First-principles data

BiSc₃Se₂Te₂S₂, freestanding sheet by revTPSS (remark: doubtful: it includes the strain energy of another functional's geometry) -> ΔH_f -1.3 eV/atom
NbWMo₂Ge₄Si₄ (P1, No. 1) by AM05 -> ΔH_f -0.4 eV/atom
ZnCuCo₄S₈ (F4̄3m, No. 216) by PET-OMat-S (machine-learned potential) -> ΔH_f -0.5 eV/atom
PbTiCl₃I₃ (P3, No. 143) by PET-OMat-S+D3(BJ) (machine-learned potential) -> ΔH_f -1.3 eV/atom
PbSe (Cmcm, No. 63) by LDA -> ΔH_f -0.5 eV/atom [lab value: PbSe (NaCl type, Fm-3m): formation enthalpy -23.8 kcal/mol (298 K)]
HfSTe (P3m1, No. 156), freestanding sheet, 1-layer by PBE+D3(BJ) -> ΔH_f -1.1 eV/atom
GaPN₂O (Cm, No. 8) by MACE-MPA-0 (machine-learned potential) -> ΔH_f -0.9 eV/atom
HfZrTi₂O₈ (I4̄, No. 82) by PBEsol (remark: doubtful: it includes the strain energy of another functional's geometry) -> ΔH_f -3.4 eV/atom
RuFeCl₆ (R3, No. 146) by rev-vdW-DF2 -> ΔH_f -0.8 eV/atom
TaNbSe8 (P422) by SevenNet-l3i5 (machine-learned potential) -> ΔH_f -0.5 eV/atom
Al2In2BP5 (Cm) by r²SCAN -> ΔH_f -0.4 eV/atom
CoNiGe₂ (Pmn2₁, No. 31) by BLYP (remark: doubtful: it includes the strain energy of another functional's geometry) -> ΔH_f -0.1 eV/atom
CaBe2Ge2-type ThNi₂P₂ by r²SCAN -> ΔH_f -1.1 eV/atom
In₃PAs₂ (Imm2, No. 44) by PET-OMAD-S (machine-learned potential) -> ΔH_f -0.2 eV/atom
GeSb2S2Te2 (R3m) by LDA -> ΔH_f -0.2 eV/atom
Li₂HOI (Pnma, No. 62) by r²SCAN -> ΔH_f -1.6 eV/atom
YBiTe₃ (R3m, No. 160), freestanding sheet, 1-layer by SevenNet-0+D3(BJ) (machine-learned potential) -> ΔH_f -0.7 eV/atom
MoO3 (P4/nmm) by WC (remark: doubtful: it includes the strain energy of another functional's geometry) -> ΔH_f -2.0 eV/atom [lab value: MoO3 (Pnma): formation enthalpy -745.3 kJ/mol (298 K, Kubaschewski thermochemical tables)]
CdZnSnO4 (Imma) by PBEsol -> ΔH_f -1.3 eV/atom
Zn₂SnO₄ (Pbam, No. 55) by PBE -> ΔH_f -1.5 eV/atom
VHfS₄ (P2/m, No. 10), freestanding sheet, 1-layer by PBE+D3(BJ) -> ΔH_f -1.2 eV/atom
CaMgS2 (R-3m) by PBE -> ΔH_f -1.8 eV/atom
PbSnS₂ (R3̄m, No. 166) by MACE-MPA-0 (machine-learned potential) -> ΔH_f -0.5 eV/atom
BaSr (Cmmm, No. 65) by PBEsol -> ΔH_f 0.0 eV/atom
GaAl₃Sb₃As (Pm, No. 6) by PET-MAD-S 1.6 (machine-learned potential) -> ΔH_f -0.3 eV/atom
Li₄NH (I4₁/a, No. 88) by PBEsol -> ΔH_f -0.4 eV/atom
Ti₄AuZn (C2/m, No. 12) by optB88-vdW (remark: doubtful: it includes the strain energy of another functional's geometry) -> ΔH_f -0.3 eV/atom
InGaAl₄N₆ (R3, No. 146) by PET-OMAD-S+D3(BJ) (machine-learned potential) -> ΔH_f -1.1 eV/atom
CsRb3Ga4S8 (C2) by r²SCAN -> ΔH_f -1.2 eV/atom
HfZrCSi (Pmc2₁, No. 26) by r²SCAN -> ΔH_f -0.5 eV/atom
CoNi₂Si₆ (Immm, No. 71) by PBE (remark: doubtful: it includes the strain energy of another functional's geometry) -> ΔH_f -0.4 eV/atom
Pd₃Pt₃SiGe₂ (Pm, No. 6) by PET-OMat-S (machine-learned potential) -> ΔH_f -0.5 eV/atom